Computed values

We ran TPSS on orthorhombic Ba2InNbO6 in Amm2, orthorhombic and found that its theoretical direct gap Eg,dir is 2.879 eV. When anatase-type ZrO2 is calculated with GW (G0W0 from PBE), the theoretical direct gap Eg,dir is 5.889 eV. In the lab, ZrO2 (monoclinic, P21/c) shows a smallest direct gap of 5.3 eV (electron energy loss spectroscopy). We ran HSE06@PBE on monoclinic ordered In0.5Ga0.5N in Cm, monoclinic and found that its theoretical direct gap Eg,dir is 1.288 eV. As measured, In0.5Ga0.5N (alloy, wurtzite, P63mc) has a band gap of 1.75 eV (film, 295 K, optical absorption). When wittichenite (Cu3BiS3) (-1.2% biaxial strain in the (100) plane) is calculated with HSE06, the theoretical direct gap Eg,dir is 1.422 eV. Experiment gives Cu3BiS3 (P212121) a smallest direct gap of 1.18 eV (film, 80 K, optical absorption onset). When MgO (-1.6% uniaxial strain along [111]) is calculated with GW (G0W0 from PBE), the theoretical direct gap Eg,dir is 7.671 eV. As measured, unstrained MgO (rock salt, Fm-3m) has a band gap of 7.83 eV. We ran HSE06@PBE on phenacite-type Ge3N4 and found that its theoretical direct gap Eg,dir is 3.128 eV. When trigonal InGaAlP3 in P3m1, trigonal is calculated with HSE06@PBE, the theoretical direct gap Eg,dir is 1.750 eV. When MgGeO3 in I4/mcm is calculated with HSE06@PBE, the theoretical direct gap Eg,dir is 3.744 eV. Experimentally, MgGeO3 (Pbca) has an optical gap of 5.68 eV (polycrystal, 295 K, diffuse reflectance).